DFT results

DFT-PBEsol gives zinc-blende GaAs (F-43m) a shear modulus (VRH average) of 43.17 GPa, a VRH-averaged elastic modulus E of 107.2 GPa, an elastic tensor component C11 of 109.3 GPa, an elastic tensor component C12 of 49.17 GPa and an elastic tensor component C44 of 55.02 GPa. In experiments on it, the shear modulus is 46.6 GPa, the Young's modulus is 116 GPa, the C11 is 118.1 GPa, the C12 is 53.8 GPa (zincblende, 300 K, recommended value) and the C44 is 59.4 GPa (zinc blende, 300 K).

MACE-MPA-0 (machine-learned potential) gives Mo6Cr7 (R-3m) a shear modulus (VRH average) of 70.00 GPa, a VRH-averaged elastic modulus E of 187.4 GPa, an elastic tensor component C11 of 286.4 GPa, an elastic tensor component C12 of 145.6 GPa, an elastic tensor component C13 of 139.1 GPa and an elastic tensor component C33 of 321.3 GPa.